First-principles data

triclinic Ti-Cr compound Ti₅Cr (space group P1̄, No. 2) by GGA-PBEsol -> DOS within ~0.2 eV of EF 1.256 states/eV per atom, arithmetic mean of the Voigt and Reuss shear moduli 41.93 GPa, E_VRH 113.1 GPa, Hill-averaged Poisson ratio 0.348, polycrystalline longitudinal elastic wave velocity vl 5.909 km s⁻¹, polycrystalline shear wave velocity 2.850 km s⁻¹
Fe6ZnGe (space group P4/mmm), -0.8% biaxial strain in the (001) plane by PBEsol+SOC -> DOS within ~0.2 eV of EF 0.542 states/eV per atom, highest spin magnetic moment among all atomic sites 2.436 Bohr magnetons, maximum absolute local orbital moment 0.062 Bohr magnetons
tetragonal yttrium cobalt phosphide (YCo₂P₂) (space group I4/mmm, No. 139) by OFR2 -> DOS within ~0.2 eV of EF 0.377 states/eV per atom, spin polarization P close to the Fermi level 5.41 %, highest spin magnetic moment among all atomic sites 0.683 Bohr magnetons
In4SSe (space group C2/m), +2% biaxial strain in the (001) plane by HSE -> DOS within ~0.2 eV of EF 0.247 states/eV per atom, energy relative to the unstrained structure 2.024 meV atom⁻¹, average in-plane stress (σxx + σyy)/2 (tensile > 0) 0.583 GPa
orthorhombic strontium palladium platinum oxide (SrPdPt₂O₆) (space group Cmmm, No. 65), +3% biaxial strain in the (100) plane by SCAN -> DOS within ~0.2 eV of EF 0.141 states/eV per atom
rhombohedral vanadium sulfide (VS₂) (space group R3m, No. 160) by r²SCAN+rVV10 -> DOS within ~0.2 eV of EF 0.221 states/eV per atom, ⟨vF⟩ 1.409 10⁵ m/s, spin polarization P close to the Fermi level -73.35 %, highest spin magnetic moment among all atomic sites 0.965 Bohr magnetons
tetragonal Mg-Cu-Tl compound Mg₃Cu₂Tl (space group P4/mmm, No. 123) by GGA-PBEsol -> DOS within ~0.2 eV of EF 0.284 states/eV per atom
cubic Zr-V-W compound ZrV₄W (space group F4̄3m, No. 216), on the lattice of TiV4W by TM -> DOS within ~0.2 eV of EF 1.364 states/eV per atom
hexagonal CoSiN₂ (space group P6₃/mmc, No. 194), on the lattice of CoCN2 by vdW-DF2 -> DOS within ~0.2 eV of EF 0.580 states/eV per atom
CoPt2 (space group Immm) by r²SCAN+rVV10 -> DOS within ~0.2 eV of EF 0.704 states/eV per atom, ⟨vF⟩ 4.501 10⁵ m/s, spin polarization P close to the Fermi level -34.33 %, highest spin magnetic moment among all atomic sites 2.180 Bohr magnetons
In5PSb4 (space group R3m) by r²SCAN -> DOS within ~0.2 eV of EF 0.038 states/eV per atom
cubic Mg-Ag-In compound MgAg₂In (space group Fm3̄m, No. 225) by r²SCAN+SOC -> DOS within ~0.2 eV of EF 0.200 states/eV per atom, ⟨vF⟩ 14.37 10⁵ m/s
tetragonal Hf-Pd-In compound HfPdIn₂ (space group P4/mmm, No. 123) by vdW-DF3-opt1 -> DOS within ~0.2 eV of EF 0.380 states/eV per atom, ⟨vF⟩ 6.216 10⁵ m/s
rhombohedral ordered InAs₀.₄Sb₀.₆ (space group R3m, No. 160) by DFT-LDA -> DOS within ~0.2 eV of EF 0.045 states/eV per atom
cubic hafnium nitride (Hf₄N) (space group Pm3̄m, No. 221) by GGA-PBEsol -> DOS within ~0.2 eV of EF 0.850 states/eV per atom, polarization-averaged intraband plasma energy 4.435 eV, ρ0λ averaged over transport directions 10.36 10⁻¹⁶ Ω m²
orthorhombic Ti-Rh-Zn compound TiRh₂Zn (space group Pmmm, No. 47) by r²SCAN -> DOS within ~0.2 eV of EF 0.253 states/eV per atom, ⟨vF⟩ 2.509 10⁵ m/s, polarization-averaged intraband plasma energy 2.426 eV, ρ0λ averaged over transport directions 36.48 10⁻¹⁶ Ω m²
C16 NiZr₂ by optB86b-vdW -> DOS within ~0.2 eV of EF 1.051 states/eV per atom
GaAl3AsBi3 (space group P3m1), on the lattice of GaAl3AsSb3 by r²SCAN -> DOS within ~0.2 eV of EF 0.047 states/eV per atom
monoclinic In₂LuTe₂S₂ (space group Cm, No. 8) by r²SCAN -> DOS within ~0.2 eV of EF 0.303 states/eV per atom
tetragonal Ni-Pd-In compound Ni₂PdIn (space group P4/mmm, No. 123) by OFR2 -> DOS within ~0.2 eV of EF 0.844 states/eV per atom, spin polarization P close to the Fermi level -58.94 %, highest spin magnetic moment among all atomic sites 0.346 Bohr magnetons
tetragonal lutetium niobium silicide (LuNbSi) (space group P4/nmm, No. 129) by HISS -> DOS within ~0.2 eV of EF 0.808 states/eV per atom
orthorhombic In₃AlAs₂Bi₂ (space group Fmm2, No. 42) by GGA-PBEsol -> DOS within ~0.2 eV of EF 0.032 states/eV per atom
cubic Al (space group Fm3̄m, No. 225), -2.4% uniaxial strain along [111] by LAK -> DOS within ~0.2 eV of EF 0.332 states/eV per atom, ⟨vF⟩ 15.67 10⁵ m/s, polarization-averaged intraband plasma energy 12.38 eV, Drude plasma frequency for light polarized in the basal plane 12.54 eV, Drude plasma energy ħω_p along the c axis 12.05 eV, ρ0λ averaged over transport directions 5.478 10⁻¹⁶ Ω m²; vs experimental value: unstrained Al (Fm-3m): plasma energy 14.76 eV (Drude fit to measurements, epsilon infinity taken as 1), plasma energy 14.8 eV, product of resistivity and mean free path 7.6 10⁻¹⁶ Ω m² (single crystal, by Fuchs' model, residual resistivity against thickness)
A15 V3Sn (space group Pm-3n), +1% biaxial strain in the (001) plane by r²SCAN -> DOS within ~0.2 eV of EF 1.353 states/eV per atom, energy relative to the unstrained structure 2.676 meV atom⁻¹, average in-plane stress (σxx + σyy)/2 (tensile > 0) 2.518 GPa